Simulation summary

1. W7Ta [P-4m2]: PBE+SOC electronic DOS in a window of about ±0.4 eV centered on the Fermi energy 0.446 states/eV per atom
2. Si2GeO6 [C2], neutral H interstitial, 36-atom cell: PBE+D3(BJ) total spin magnetic moment of the cell 1 Bohr magnetons, highest spin moment of any atom 0.769 Bohr magnetons
3. O4TiZr [Pc, no. 7]: PBEsol heat of formation -3.31 eV atom⁻¹; vs experimental value: O4TiZr (orthorhombic alpha-PbO2 type, disordered, Pbcn): formation enthalpy = -2015 kJ/mol (powder, 298 K, oxide-melt solution calorimetry with tabulated oxide enthalpies)
4. HfN2Zr [I4_1/amd, no. 141], (001) surface plane, film thickness 9.0 Å: PBEsol mean nearest-neighbour distance 2.193 Å, z_max − z_min of the slab's atomic positions 6.941 Å, shortest interatomic distance 2.102 Å
5. Br4CaCd [C2/m, no. 12], two-dimensional (2D) nanosheet, N = 2 layers: PBE+D3(BJ) conduction band minimum below the vacuum level 4.08 eV
6. β-Si3N4 [P63/m], (0001) surface, 5.9 Å film: HSE06@PBE computed E_gap 3.57 eV; vs experimental value: bulk Si3N4 (c (cubic), Fd-3m): band gap = 4.8 eV
7. AsNaZn [P4/nmm, no. 129], (100) surface plane, film thickness 8.2 Å: PET-OMAD-S+D3(BJ) (machine-learned potential) surface energy per unit area 0.91 J/m2
8. C5GeSi8Sn2 [P3m1, no. 156]: MACE-MPA-0 (machine-learned potential) heat of formation 0.55 eV atom⁻¹
9. Ga6In6SSe9Te2 [P31m, no. 157]: PBE+D3 (remark: doubtful: it includes the strain energy of another functional's geometry) formation energy referenced to the P3m1 phases of In2Ga2SSe3 and In2Ga2TeSe3 -5.270 meV/atom
10. Mg3STe2 [P-3m1, no. 164], (11-20) surface plane, film thickness 8.0 Å: PBEsol mean nearest-neighbour distance 2.612 Å, z_max − z_min of the slab's atomic positions 6.848 Å, shortest interatomic distance 2.436 Å
11. As2CaGa2 [R-3m, no. 166], (11-20) surface plane, film thickness 8.1 Å: PET-OMat-S (machine-learned potential) surface energy per unit area 0.66 J/m2
12. O3-type CrNaO2: PBE+U (remark: not the ground state) highest spin moment of any atom 3.015 Bohr magnetons
13. SnSSe [P21/m], sheet, 2 layers: PBE+D3(BJ) conduction band minimum below the vacuum level 5.25 eV
14. AgAl2Ti [P4/mmm, no. 123]: PET-OMAD-S (machine-learned potential) heat of formation -0.28 eV atom⁻¹
15. B4N3P [R-3m, no. 166], two-dimensional (2D) nanosheet, N = 2 layers: GLLB-SC computed E_gap 5.16 eV
16. MgCdTe2 [P3m1], (11-20) surface, 4.5 Å film: HSE06@PBE computed E_gap 3.39 eV